Ge1 Mo1 Si1 (space group I4mm) by PET-OMAD-S (machine-learned potential) => Hill-averaged shear modulus G_H 141.8 GPa, E_VRH 339.2 GPa, second-order elastic constant C11 338.9 GPa, second-order elastic constant C12 109.5 GPa, second-order elastic constant C13 91.73 GPa, second-order elastic constant C33 412.1 GPa
rutile titania (space group P42/mnm), Pd at the Ti position (Pd(Ti)), dopant: Pd, 12.5% by r²SCAN0 => calculated largest energy gap near the Fermi level 3.109 eV, calculated energy separation between the highest filled and lowest empty states 3.109 eV [observed: undoped TiO2 (rutile, P42/mnm): band gap = 3.05 eV (crystalline)]
O1-nickel dioxide (space group P-3m1) by DFT-r2SCAN => effective mass of electrons 0.81 m₀
La3LuO6 (space group Cm), (010) surface, 5.8 Å film by DFT (LDA) (remark: doubtful: the cell's symmetry or starting geometry may have kept it from a lower structure) => specific surface energy 1.29 J m⁻²
Ge5 Si3 (space group P-43m) by DFT-PBE => volumetric mass density 4.124 g cm⁻³, average nearest-neighbour interatomic distance 2.441 Å, cell length a 5.648 Å, average bond length from Ge to its 4 closest atoms 2.452 Å, average bond length from Si to its 4 closest atoms 2.436 Å
Ni3 Ru1 Si8 (space group Pm-3m) by DFT (LDA) => density of electronic states g(E) within roughly 0.4 eV on either side of the Fermi level 0.249 states/eV per atom
Al3 Ga1 Sr1 (space group I-4m2) by DFT-PBE => formation energy from the elements -0.26 eV atom⁻¹
Al3In3P5As (space group P1) by PBE+D3(BJ) => effective mass of electrons 0.23 m₀
Mg2 O3 Zn1, (10-10)-oriented film, t_film ≈ 10 Å, surface ∥ parent {211}_cubic, outermost Mg → Ca by DFT-PBEsol => average nearest-neighbour interatomic distance 2.056 Å, vertical distance between the top and bottom atoms 9.588 Å, distance from a substituent to the closest unsubstituted atom of the slab 2.123 Å
diamond-cubic Ge (space group Fd-3m) by DFT-PBE => volume 23.9 Å^3/atom [observed: volume = 22.63 Å³/atom (diffraction)]
Mg3P2 (magnesium phosphide) (space group P-3m1), (11-20) face, 8.3 Å thin film by PBEsol+D3 => VBM depth below vacuum 4.22 eV
CdHgTe2 (space group R3m), (11-20) surface, 9.2 Å film by DFT-PBEsol => average nearest-neighbour interatomic distance 2.767 Å, distance between the top and bottom atomic planes of the slab 7.442 Å, minimum interatomic distance 2.759 Å
Al3 Ga1 N4 (space group Cm), neutral N vacancy (V(N)) (site 6 of 8), supercell size: 32 atoms by DFT-PBE => calculated largest energy gap near the Fermi level 2.456 eV, calculated energy separation between the highest filled and lowest empty states 0.000 eV [observed: Al0.75Ga0.25N (alloy, wurtzite, P63mc): band gap = 5.25 eV (film, 300 K, deep-UV photoluminescence)]
alpha-molybdenum ditelluride by PBE0@PBE => calculated largest energy gap near the Fermi level 1.737 eV, calculated energy separation between the highest filled and lowest empty states 1.737 eV [observed: band gap = 1.0 eV (2H)]
Mo2 Ta2 W1 (space group Fmmm), (010) face, 4.6 Å thin film by DFT-PBEsol => specific surface energy 2.96 J m⁻²
LiOH (space group P4/nmm), Pb substituting for Li, under -1% of biaxial strain in the (001) plane, 1 in 8 by DFT (LDA) (remark: doubtful) => net spin magnetisation per cell 0.010 μB, maximum local spin moment 0.001 μB
As1 Ge2 P1, Si at the As position (Si(As)) (site 3 of 3) in a sheet, dopant: Si, 11.1% by DFT (LDA) (remark: doubtful) => E_vac − E_CBM 5.31 eV
InGaS2 (space group R3m), neutral In-on-Ga antisite, 28-atom cell by PBE+D3 => calculated largest energy gap near the Fermi level 1.099 eV, calculated energy separation between the highest filled and lowest empty states 1.099 eV
NiSi (nickel monosilicide) (space group Pmmn), (010) face, 4.9 Å thin film by AM05 => specific surface energy 2.19 J m⁻²
2H-WSSe (space group P63mc), atomically thin sheet, 1L by PBE+D3(BJ) (remark: doubtful) => VBM depth below vacuum 5.02 eV
Ni1 Ru1 Si4 (space group C2/m) by DFT-PBEsol => volume 13.6 Å^3/atom
Fe2 Mo1 Ti1 (space group P4/mmm), (110) face, 8.3 Å thin film by DFT (LDA) (remark: doubtful) => WF 4.80 eV
Al2 Ta1 Ti1 (space group C2/m) by DFT-r2SCAN => density of electronic states g(E) within roughly 0.4 eV on either side of the Fermi level 0.553 states/eV per atom
LiFe6Si2Ge2 (space group R3m) by DFT-PBEsol => total magnetic moment per atom 0.82 Bohr magnetons per atom